Computed values

According to DFT (PBEsol), Zr4Si2CN (space group P-3m1) (ε_biax = -1.5% in the (0001) plane) has a cell volume per atom of 15 Å³/atom. At the HSE06 hybrid DFT level, ordered Sn0.5Ge1.5C (space group Cm) (under an applied pressure of 2 GPa) shows a cell volume per atom of 16 Å³/atom. According to r2SCAN meta-GGA, magnesium strontium fluoride (MgSrF2) (space group R-3m) has a cell volume per atom of 19 Å³/atom. At the HSEsol level, sodium thallium bromide (Na3Tl2Br5) (space group C2/m) shows a cell volume per atom of 30 Å³/atom. According to DFT (PBEsol), sodium ruthenium oxide (NaRuO3) (space group R-3c) has a cell volume per atom of 11 Å³/atom. Experiment gives WSe2 (P63/mmc) a volume of 20.26 Å³/atom (diffraction). At the rev-vdW-DF2 level, 2H-WSe2 (space group P63/mmc) shows a cell volume per atom of 21 Å³/atom. According to PET-OMAD-S (machine-learned potential), the Mg-Pd-Cu compound MgPd2Cu (space group P4/mmm) (remark: doubtful: it relaxed to a cell whose proportions differ from the given one's by over 8%) has a cell volume per atom of 14 Å³/atom. According to PET-MAD-S 1.6 (machine-learned potential), yttrium aluminum indium fluoride (YAlIn2F8) (space group P-1) has a cell volume per atom of 16 Å³/atom.